{"formula": "monoclinic diarsenic tritelluride", "experiment": "volume 28.47 Å³/atom (diffraction)", "xc": "rev-vdW-DF2", "atomic volume [Å³ per atom]": 28.7}
{"formula": "ordered Sr0.5Ca0.5Te2", "sg": "P4/nbm", "case": "uniaxial strain ε = -0.8% along [110]", "xc": "HSE", "a [Å]": 6.915, "c-axis lattice parameter [Å]": 8.256, "crystallographic density Dx [g cm⁻³]": 5.368, "average nearest-neighbor distance [Å]": 2.969, "distance from calcium to the closest atom in its first coordination shell [Å]": 3.308, "distance from calcium to the furthest atom in its first coordination sphere [Å]": 3.318}
{"formula": "CoNi4Cu3", "sg": "P2/m", "xc": "PBEsol+SOC", "magnetic moment [μB/atom]": 0.40}
{"formula": "AlAsSSe3", "sg": "P1", "case": "-0.8% uniaxial strain along [010]", "xc": "HSE", "atomic volume [Å³ per atom]": 27.5}
{"formula": "MoSi3C4", "sg": "Amm2", "case": "under 6 GPa", "xc": "LDA", "mean density of states in a window of roughly ±0.2 eV centred on EF [states/eV per atom]": 0.295}
{"formula": "rubidium tetrachloroaurate(III)", "sg": "C2/c", "experiment": "formation enthalpy -614 kJ/mol, or -1.06 eV/atom (isoperibol solution calorimetry)", "xc": "GGA-PBEsol", "enthalpy of formation [eV atom⁻¹]": -0.99}
{"formula": "LiAgAlInS4", "sg": "I-4", "case": "+1.5% [001]/[100] shear strain", "xc": "GW (G₀W₀@HSE06)", "computed min. direct gap [eV]": 3.641}
{"formula": "vanadium(V) sulfide", "sg": "P21/m", "xc": "rev-vdW-DF2", "enthalpy of formation [eV atom⁻¹]": -0.69}
{"formula": "carbon bisulfide", "sg": "P42/mnm", "xc": "HLE16", "remark": "doubtful", "electron effective mass [m0]": 2.60}
{"formula": "magnesium aluminium oxide", "sg": "R3m", "xc": "HSE", "electron effective mass [m0]": 0.42}
{"formula": "dipraseodymium trioxide", "sg": "P-3m1", "case": "(11-20) in-plane biaxial strain of -3.6%", "experiment": "unstrained Pr2O3 (P321): volume 15.40 Å³/atom (diffraction)", "xc": "MACE-MPA-0 (machine-learned potential)", "atomic volume [Å³ per atom]": 15.5}
{"formula": "PtAu4Cu3", "sg": "Pmmm", "xc": "EAM (force field)", "atomic volume [Å³ per atom]": 14.7}